We ran PBEsol on C₂TaV in P4/mmm, tetragonal (on the lattice of TaNbC2) and found that its density of states within about 0.2 eV of the Fermi level is 0.562 states/eV per atom, its mean Fermi velocity is 4.788 10⁵ m/s, its shear modulus (Hill average) is 178.5 GPa, its Young's modulus (Hill average) is 421.5 GPa, its elastic constant C11 is 463.9 GPa and its elastic constant C12 is 114.8 GPa. When wurtzite ZnS in P63mc (-0.5% uniaxial strain along [0001]) is calculated with PBE, the volume is 20.1 Å³/atom. When unstrained ZnS (P63mc) is measured, the volume is 19.81 Å³/atom (diffraction). When La3ReO8 in Cmcm is calculated with PBEsol0, the computed band gap is 3.58 eV. We ran PBE on CuFeZn₄ in P6/mmm, hexagonal and found that its computed band gap is 0.00 eV.